Simulation summary

Within PET-OMat-S (machine-learned potential), ordered Ga$_{0.5}$Al$_{0.5}$N in #166 ((11$\bar{2}$0) in-plane biaxial strain of -1%) is found to have a V/N of 8.9 Å3/atom.

Within PET-OMAD-S (machine-learned potential), Li2O in Fm-3m (+2% biaxial strain in the (001) plane) is found to have a V/N of 8.3 Å3/atom. Experimentally, unstrained Li2O (Fm-3m) has a volume of 8.23 Å³/atom (diffraction).